Co1 Pt1 [Pmma]
functional: MACE-MPA-0 (machine-learned potential)
Voigt–Reuss–Hill shear modulus: 90.18 GPa
isotropic Young's modulus in the Voigt–Reuss–Hill (VRH) scheme: 239.2 GPa
ν$_{VRH}$: 0.326
longitudinal sound velocity v$_{l}$ (polycrystalline): 4.724 km s⁻¹
transverse elastic wave velocity in the polycrystal: 2.400 km s⁻¹
θ$_{D}$ from the mean sound velocity: 336.6 K
lab value: Co1 Pt1 (phase not stated): Young's modulus = 196.13 GPa (tempered after quenching, partly ordered)

MgZnGa4O8 [F-43m], on the lattice of MgZnAl4O8
functional: SevenNet-l3i5 (machine-learned potential)
Voigt–Reuss–Hill shear modulus: 69.32 GPa
isotropic Young's modulus in the Voigt–Reuss–Hill (VRH) scheme: 191.0 GPa
elastic constant C$_{11}$: 311.4 GPa
elastic constant C$_{12}$: 234.4 GPa
elastic constant C$_{44}$: 102.7 GPa
ν$_{VRH}$: 0.378

Ga1 N5 Sc3 Y1 [Cm]
functional: PET-OMat-S (machine-learned potential)
Voigt–Reuss–Hill shear modulus: 98.43 GPa
isotropic Young's modulus in the Voigt–Reuss–Hill (VRH) scheme: 247.6 GPa

Mn1 O1 S1 Zn1 [P3m1]
functional: SevenNet-l3i5 (machine-learned potential)
Voigt–Reuss–Hill shear modulus: 18.28 GPa
isotropic Young's modulus in the Voigt–Reuss–Hill (VRH) scheme: 50.77 GPa
elastic constant C$_{11}$: 125.7 GPa
elastic constant C$_{12}$: 80.41 GPa
elastic constant C$_{13}$: 51.74 GPa
elastic constant C$_{33}$: 90.21 GPa

HfWZr2Si4 [Pm]
functional: PET-OMat-S (machine-learned potential)
Voigt–Reuss–Hill shear modulus: 99.53 GPa
isotropic Young's modulus in the Voigt–Reuss–Hill (VRH) scheme: 247.1 GPa
ν$_{VRH}$: 0.241
longitudinal sound velocity v$_{l}$ (polycrystalline): 5.959 km s⁻¹
transverse elastic wave velocity in the polycrystal: 3.479 km s⁻¹
θ$_{D}$ from the mean sound velocity: 450.5 K

WCoNi2 [F-43m]
functional: EAM (force field)
Voigt–Reuss–Hill shear modulus: 35.70 GPa
isotropic Young's modulus in the Voigt–Reuss–Hill (VRH) scheme: 100.8 GPa
elastic constant C$_{11}$: 192.1 GPa
elastic constant C$_{12}$: 187.0 GPa
elastic constant C$_{44}$: 107.2 GPa
ν$_{VRH}$: 0.411

wurtzite CdSe [P63mc]
functional: PW91
Voigt–Reuss–Hill shear modulus: 14.89 GPa
isotropic Young's modulus in the Voigt–Reuss–Hill (VRH) scheme: 40.31 GPa
elastic constant C$_{11}$: 66.94 GPa
elastic constant C$_{12}$: 38.46 GPa
elastic constant C$_{13}$: 31.75 GPa
lab value: shear modulus = 15.3 GPa, Young's modulus = 42.17 GPa (polycrystal, 295 K, from pulse-echo speeds of sound), C11 = 74 GPa (hexagonal, class 6mm), C12 = 45.2 GPa (hexagonal, point group 6mm, single crystal), C13 = 38.9 GPa (hexagonal, single crystal, 298 K)

Co3 Fe2 Pt3 [P$\bar{4}$m2]
functional: SevenNet-0 (machine-learned potential)
Voigt–Reuss–Hill shear modulus: 43.18 GPa
isotropic Young's modulus in the Voigt–Reuss–Hill (VRH) scheme: 120.3 GPa
elastic constant C$_{11}$: 223.9 GPa
elastic constant C$_{12}$: 187.7 GPa
elastic constant C$_{13}$: 157.6 GPa
elastic constant C$_{33}$: 240.1 GPa

rhombohedral Sb [R-3m]
functional: PET-OMAD-S (machine-learned potential)
Voigt–Reuss–Hill shear modulus: 25.08 GPa
isotropic Young's modulus in the Voigt–Reuss–Hill (VRH) scheme: 61.80 GPa
elastic constant C$_{11}$: 82.66 GPa
elastic constant C$_{12}$: 25.00 GPa
elastic constant C$_{13}$: 23.49 GPa
elastic constant C$_{33}$: 48.48 GPa
lab value: shear modulus = 19 GPa, Young's modulus = 77.759 GPa, C11 = 101.3 GPa (single crystal, 295 K), C12 = 30.9 GPa (single crystal, 298 K), C13 = 26.4 GPa (single crystal, 298 K), C33 = 45 GPa (single crystal, 295 K)

RbKZn2F6 [P4/mmm]
functional: SevenNet-l3i5 (machine-learned potential)
Voigt–Reuss–Hill shear modulus: 34.48 GPa
isotropic Young's modulus in the Voigt–Reuss–Hill (VRH) scheme: 88.89 GPa
elastic constant C$_{11}$: 118.4 GPa
elastic constant C$_{12}$: 46.64 GPa
elastic constant C$_{13}$: 46.02 GPa
elastic constant C$_{33}$: 117.9 GPa

ordered Sn$_{0.25}$Si$_{0.75}$ [P$\bar{4}$m2]
functional: GFN1-xTB (tight binding)
Voigt–Reuss–Hill shear modulus: 32.85 GPa
isotropic Young's modulus in the Voigt–Reuss–Hill (VRH) scheme: 86.72 GPa
elastic constant C$_{11}$: 128.4 GPa
elastic constant C$_{12}$: 45.22 GPa
elastic constant C$_{13}$: 64.79 GPa
elastic constant C$_{33}$: 116.8 GPa

CsCl-type AgLi
functional: SevenNet-0 (machine-learned potential)
Voigt–Reuss–Hill shear modulus: 5.33 GPa
isotropic Young's modulus in the Voigt–Reuss–Hill (VRH) scheme: 15.31 GPa
elastic constant C$_{11}$: 41.93 GPa
elastic constant C$_{12}$: 39.52 GPa
elastic constant C$_{44}$: 12.56 GPa
ν$_{VRH}$: 0.437

Cd2 S3 Zn1 [P3m1], in the unit cell of Cd$_{2}$ZnSe$_{3}$
functional: MACE-MPA-0 (machine-learned potential)
Voigt–Reuss–Hill shear modulus: 16.29 GPa
isotropic Young's modulus in the Voigt–Reuss–Hill (VRH) scheme: 40.30 GPa
elastic constant C$_{11}$: 47.75 GPa
elastic constant C$_{12}$: 18.03 GPa
elastic constant C$_{13}$: 8.49 GPa
elastic constant C$_{33}$: 64.70 GPa

Hg1 Mn1 S2 [P$\bar{4}$m2]
functional: PET-OMat-S (machine-learned potential)
remark: not the ground state
Voigt–Reuss–Hill shear modulus: 15.14 GPa
isotropic Young's modulus in the Voigt–Reuss–Hill (VRH) scheme: 41.57 GPa
elastic constant C$_{11}$: 81.46 GPa
elastic constant C$_{12}$: 35.08 GPa
elastic constant C$_{13}$: 48.57 GPa
elastic constant C$_{33}$: 62.45 GPa

Co3 Mo1 Ru3 Ta1 [P4mm]
functional: MACE-MPA-0 (machine-learned potential)
Voigt–Reuss–Hill shear modulus: 117.3 GPa
isotropic Young's modulus in the Voigt–Reuss–Hill (VRH) scheme: 304.3 GPa
elastic constant C$_{11}$: 352.7 GPa
elastic constant C$_{12}$: 184.7 GPa
elastic constant C$_{13}$: 200.3 GPa
elastic constant C$_{33}$: 375.3 GPa

Li1 Na1 Nb1 O2 [Cm]
functional: PET-OMat-S (machine-learned potential)
Voigt–Reuss–Hill shear modulus: 34.67 GPa
isotropic Young's modulus in the Voigt–Reuss–Hill (VRH) scheme: 89.66 GPa
maximum phonon frequency at Γ (simulation cell): 544.2 cm^-1
ν$_{VRH}$: 0.293
longitudinal sound velocity v$_{l}$ (polycrystalline): 5.470 km s⁻¹
transverse elastic wave velocity in the polycrystal: 2.959 km s⁻¹